First-principles data

Within a Pourbaix diagram (r²SCAN, with tabulated energies of ions and oxides), HMn2O6Sc [Cm] (pH: 14) is found to have a largest thermodynamic driving force for aqueous decomposition at pH 14 over the 0.6 to 1.5 V potential window of 0.10 eV per atom, a worst-case fractional loss of atoms except O and H by dissolution or volatilisation at pH 14 for potentials from 0.6 to 1.5 V of 67 % and a Pilling–Bedworth ratio for the O-containing solids formed at the material's least stable point from 0.6 to 1.5 V at pH 14 of 0.3.